Task: estimate the r2SCAN+rVV10 result for Ti2SSe2Te [P3m1].
Answer: mean atomic volume 22.7 Å³/atom

Task: estimate the PBEsol result for WCu₃ [Pmm2].
Answer: calculated E_gap 0.00 eV

Task: estimate the HSE06 result for Ta₄ZrNbW₂Co₄ [Amm2].
Answer: calculated E_gap 0.00 eV

Task: estimate the HSE06 result for Ga₂AlP₂As [P3̄m1].
Answer: near-Fermi-level density of states (DOS, window half-width ≈ 0.2 eV) 0.282 states/eV per atom

As measured, LuVO4 (zircon type, I41/amd) has a density of 6.23 g/cm³.
Q: What does r2SCAN give for scheelite-type LuVO4 [I41/a]?
A: The lattice parameter a is 4.970 Å, the lattice parameter c is 10.99 Å, the mass per unit volume is 7.093 g/cm³, the average nearest-neighbor distance is 1.820 Å, the shortest V nearest-neighbour distance is 1.724 Å and the d_max from V to its first coordination shell is 1.724 Å.

Q: What does GAM give for KYS2 [R-3m] (-1% biaxial strain in the (11-20) plane)?
A: The calculated minimum direct energy gap is 3.190 eV.

Measurements on ScN (Fm-3m) find a volume of 10.94 Å³/atom (diffraction).
Q: What does AM05 give for rock-salt ScN [Fm3̄m]?
A: The mean atomic volume is 11.2 Å³/atom.

Task: estimate the sX-LDA result for Sn₂ZrS₃Se₃ [P3m1] (at 2 GPa).
Answer: calculated minimum direct energy gap 1.315 eV

Task: estimate the r2SCAN result for BaPdTe [P-6m2].
Answer: mean atomic volume 29.5 Å³/atom

Q: What does PBEsol+DMFT give for Mo4CoP [I422]?
A: The maximum dynamically screened moment of a d shell in the paramagnetic state is 0.173 μ_B, the maximum equal-time d-shell moment is 1.772 μ_B and the quasiparticle mass enhancement factor m*/mb is 1.196.

Q: What does PBEsol give for HgInBr [F4̄3m]?
A: The Hill-averaged Poisson ratio is 0.464.

Q: What does HSE06 give for LiLaSTe [P3m1]?
A: The mass per unit volume is 4.312 g/cm³, the average nearest-neighbor distance is 2.620 Å, the lattice parameter a is 4.461 Å, the lattice parameter c is 6.827 Å and the ⟨dNN⟩ (La site, 3-fold coordination) is 2.843 Å.

Q: What does r2SCAN give for rock-salt MgSe (+3.6% uniaxial strain along [001]) (remark: without LO-TO splitting)?
A: The top zone-centre optical mode is 200 cm^-1.

Task: estimate the PET-OMAD-S (machine-learned potential) result for HgCu₄ [I4/m] (remark: without LO-TO splitting).
Answer: top zone-centre optical mode 200 cm^-1

Q: What does PBEsol give for InAuO₂ [P6₃/mmc]?
A: The softest optical mode frequency at q = 0 (negative if unstable) is 33.80 cm^-1.

Q: What does r2SCAN+rVV10 give for Ni2CuAl [P4/mmm]?
A: The near-Fermi-level density of states (DOS, window half-width ≈ 0.2 eV) is 0.252 states/eV per atom, the mean Fermi speed is 4.719 10⁵ m/s, the isotropically averaged Drude plasma energy is 4.046 eV, the ωp (basal plane) is 3.481 eV, the bare c-axis plasma frequency ωp,c is 4.987 eV and the (ρλ)_avg over directions is 18.27 10⁻¹⁶ Ω m².